r²SCAN+D3(BJ) run on Sb2SSe2 [C2/m] finished: volume = 26.1 Å³/atom
PBEsol run on PbBa₂F₆ [Immm], (010) biaxial strain, ε = +1.6% finished: volume = 18.8 Å³/atom
PBEsol run on Ac2O3 [P-3m1], at 16 GPa finished: volume = 15.7 Å³/atom; vs experimental value: Ac2O3 (P-3m1) at ambient pressure: volume = 18.16 Å³/atom (diffraction)
MS1 run on γ-Si₃N₄ [Fd3̄m] finished: volume = 8.3 Å³/atom; vs experimental value: Si3N4 (P63/m): volume = 10.42 Å³/atom (diffraction)